Calculated properties

TiCo2Mn (Fm-3m) / r2SCAN (remark: doubtful) / DOS near EF (about ±0.2 eV): 0.348 states/eV per atom / ⟨vF⟩: 4.217 10⁵ m/s / spin polarization near the Fermi level: 76.93 % / maximum site-projected spin moment: 3.408 μB
SrPbZrSnO6 (I-4) / WC / electron effective mass: 0.42 m_e
HfTa3C4 (Pm-3m), at the lattice parameters of Ta3NbC4 / PBE / incompressibility: 334 GPa
CsPbBrCl2 perovskite (P4/mmm), uniaxial [001] strain of +2.25%, laterally clamped / PBEsol / direction-averaged hole mass mh (harmonic mean): 0.175 m_e / elastic strain energy: 2.718 meV/atom / uniaxial stress σ (positive in tension): 1.066 GPa
Sr2PtPd3As4 (Cm), +1.2% biaxial strain in the (001) plane / PBE / lattice parameter a: 11.31 Å / unit-cell edge length b: 4.530 Å / unit-cell parameter c: 8.969 Å / mass per unit volume: 7.828 g/cm3 / avg. NN distance rNN: 2.692 Å / shortest Pt–neighbor distance in the first coordination shell: 2.518 Å
Ag2H2OSe (Pm), under +3% shear between [010] and [100] / PBEsol / avg. NN distance rNN: 1.566 Å / shortest Ag–neighbor distance in the first coordination shell: 2.168 Å / maximum distance from Ag to its first-shell neighbors: 2.360 Å
Ta3CN2 (Amm2), uniaxial strain ∥ [010]: +2.25% / PBE / DOS near EF (about ±0.4 eV): 0.229 states/eV per atom / elastic strain energy: 7.275 meV/atom / uniaxial stress σ (positive in tension): 8.860 GPa
ordered Ge0.5Si0.5O2 (Cmmm), uniaxial strain ∥ [001]: -2.4% / rigid-ion Morse (force field) / cell volume per atom: 8.8 Å3/atom
Ta3Nb3AsP5 (Cm), uniaxial [001] strain of -3.6%, laterally clamped / PBE / calculated bandgap: 0.00 eV
TaW3C2N2 (Pmm2) / PBEsol / DOS near EF (about ±0.2 eV): 0.212 states/eV per atom
Hf2Ru3N5 (I4/mmm) / PBE / total magnetic moment per atom: 0.18 μB/atom
SbB3N4 (P-6m2) / r²SCAN+rVV10 (remark: doubtful: it includes the strain energy of another functional's geometry) / formation energy from the elements: 1.06 eV per atom
CoS (P63/mmc), external pressure of 2 GPa / PBE / DOS near EF (about ±0.2 eV): 0.793 states/eV per atom
TiSi2C3 (I-4m2) / PBE / direction-averaged hole mass mh (harmonic mean): 0.723 m_e / shear modulus (VRH average): 85.74 GPa / E_Hill: 223.7 GPa / single-crystal elastic constant C11: 393.7 GPa / single-crystal elastic constant C12: 45.54 GPa
FeSn2 (P4/mmm) / MACE-MPA-0 (machine-learned potential) / cell volume per atom: 20.5 Å3/atom [observed: FeSn2 (I4/mcm): volume = 18.92 Å³/atom (295 K, diffraction)]
zinc-blende ScN / PET-MAD-S 1.6+D3(BJ) (machine-learned potential) / cell volume per atom: 14.3 Å3/atom [observed: ScN (Fm-3m): volume = 10.94 Å³/atom (diffraction)]